Calculated properties

When Mn₂Sb₂O₇ (space group Fd3̄m) is calculated with DFT (PBEsol) (remark: not the ground state), the cell length a is 10.16 Å. Experiment gives it a = 10.107 Å (neutron powder diffraction).

When Sr₄Pt₂Au (space group R3̄m) is calculated with DFT (r2SCAN), the cell length a is 5.239 Å and the length of lattice vector c is 25.77 Å.

When Rb2TeCl4Br2 (space group I4/mmm) is calculated with hybrid DFT (HSE06), the cell length a is 7.534 Å, the length of lattice vector c is 10.69 Å, the density is 3.284 g/cc, the average distance from each atom to its closest neighbor is 2.848 Å and the mean bond length at the Rb site for 12-fold coordination is 3.773 Å.

We ran DFT (r2SCAN) on Te-site Cr (4-fold site) in Ga₂Te₅ (space group I4/m) (1 out of 20) and found that its cell length a is 8.108 Å, its length of lattice vector c is 6.911 Å, its mean dopant–neighbour distance over the 4 closest atoms is 2.816 Å and its change in cell volume per atom is -0.993 %.

We ran DFT (r2SCAN) on CaGa2Sn (space group Pnma) and found that its cell length a is 7.271 Å, its lattice constant b is 4.595 Å, its length of lattice vector c is 11.31 Å, its density is 5.244 g/cc, its average distance from each atom to its closest neighbor is 2.704 Å and its shortest interatomic distance is 2.461 Å.

We ran DFT (r2SCAN) on CsMgBr₃ (space group P6₃/mmc) and found that its cell length a is 7.675 Å and its length of lattice vector c is 6.522 Å.

We ran DFT (PBEsol) on rock-salt CrN (space group Fm-3m) (remark: not the ground state) and found that its cell length a is 4.051 Å. Experimentally, it has a = 4.14 Å (fcc metal lattice, 298 K).

We ran DFT (r2SCAN) on P-site Si (8-fold site) in Sr₃Cd₂P₄ (space group C2/m) (1 out of 16) and found that its cell length a is 16.15 Å, its lattice constant b is 4.344 Å, its length of lattice vector c is 6.948 Å, its average distance from the dopant atom to the nearest neighboring atom is 2.262 Å and its change in cell volume per atom is 0.610 %.

We ran DFT (r2SCAN) on F-site O in PtAgF₆ (space group P3̄1c) (with 8.33% oxygen) and found that its cell length a is 5.015 Å, its length of lattice vector c is 9.905 Å, its average distance from the dopant atom to the nearest neighboring atom is 1.838 Å and its change in cell volume per atom is -1.411 %.

We ran DFT (r2SCAN) on Se substituting for Te (next to 4 Ba and 2 La) in BaLaTe2 (space group P4/mmm) (1 in 16) and found that its cell length a is 4.751 Å, its length of lattice vector c is 6.721 Å, its mean dopant–neighbour distance over the 6 closest atoms is 3.268 Å and its change in cell volume per atom is -0.987 %.

We ran DFT (r2SCAN) on Ga-site Pb in MAX-phase V₂GaC (1 out of 8) and found that its cell length a is 2.943 Å, its length of lattice vector c is 12.84 Å, its mean dopant–neighbour distance over the 12 closest atoms is 2.859 Å and its change in cell volume per atom is 2.296 %.

We ran DFT (r2SCAN) on CuPS₃ (space group P4₂/mnm) and found that its cell length a is 5.318 Å and its length of lattice vector c is 14.91 Å. Experiment gives it a = 5.256, c = 15.066 Å (X-ray diffraction).

When Cs₂InCrBr₆ (space group Fm3̄m) is calculated with hybrid DFT (HSE06) (remark: not the ground state), the cell length a is 11.30 Å.

When ordered Ga₀.₈₇₅Al₀.₁₂₅As (space group P3m1) is calculated with DFT (r2SCAN), the cell length a is 3.996 Å and the length of lattice vector c is 26.34 Å.

When CaAuAl (space group Pnma) is calculated with DFT (r2SCAN), the cell length a is 7.297 Å, the lattice constant b is 4.506 Å and the length of lattice vector c is 7.753 Å. In the lab, it shows a = 7.282, b = 4.503, c = 7.789 Å (X-ray diffraction, on the paper's own axes).

We ran DFT (r2SCAN) on Pt-site Sb in CsHPtF₆ (space group C2) (1 out of 4) and found that its cell length a is 8.021 Å and its mean dopant–neighbour distance over the 6 closest atoms is 1.898 Å.